DFT results

* Nb2C (P-3m1, no. 164), biaxial ε_∥ = +0.75%, (10-10) plane: TM cell volume per atom 14.1 Å³ per atom
* β-GaSe (P63/mmc), -1% uniaxial strain along [0001]: HSE06+D3 cell volume per atom 24.9 Å³ per atom; vs observed: unstrained GaSe (P63/mmc): volume 24.24 Å³/atom (diffraction)
* In3AlGaPAs4 (C2): r2SCAN meta-GGA cell volume per atom 25.5 Å³ per atom
* Ti2Mo2C3 (R3m, no. 160): DFT (PBEsol) cell volume per atom 11.1 Å³ per atom
* Co4Ag3 (R-3m, no. 166), under uniaxial strain of +1.5% in the [11-20] direction: EAM (force field) cell volume per atom 13.9 Å³ per atom
* Na2GeN2 (C2/m, no. 12): PET-OMat-S+D3(BJ) (machine-learned potential) cell volume per atom 16.0 Å³ per atom
* CsAuBr2I (I4/mmm, no. 139): r2SCAN meta-GGA cell volume per atom 38.1 Å³ per atom
* BaSr3Pt4Te4 (C2/m), -1% uniaxial strain along [010]: MACE-MPA-0 (machine-learned potential) cell volume per atom 27.6 Å³ per atom
* Ta3WAl12 (Immm): EAM (force field) cell volume per atom 16.8 Å³ per atom
* Co3CuTi2 (P3m1, no. 156), pressure: 4.5 GPa: EAM (force field) cell volume per atom 13.1 Å³ per atom
* Ga6NP4As (P3m1, no. 156), pressure: 7.5 GPa: DFT (PBEsol) cell volume per atom 17.7 Å³ per atom
* NiPd3InBi (P3m1, no. 156): r2SCAN meta-GGA cell volume per atom 17.0 Å³ per atom